Computed values

| formula | space group | functional | calculated smallest direct gap [eV] | experimental value |
|---|---|---|---|---|
| orthorhombic ordered Mg₀.₂Zn₀.₈O | Imm2, #44 | PBEsol | 0.994 | Mg0.2Zn0.8O (alloy, Fm-3m): smallest direct gap = 4.73 eV (film, abstract says band gap) |
| 1T-ZrSe2 | P-3m1 | optB88-vdW | 1.036 | smallest direct gap = 1.61 eV |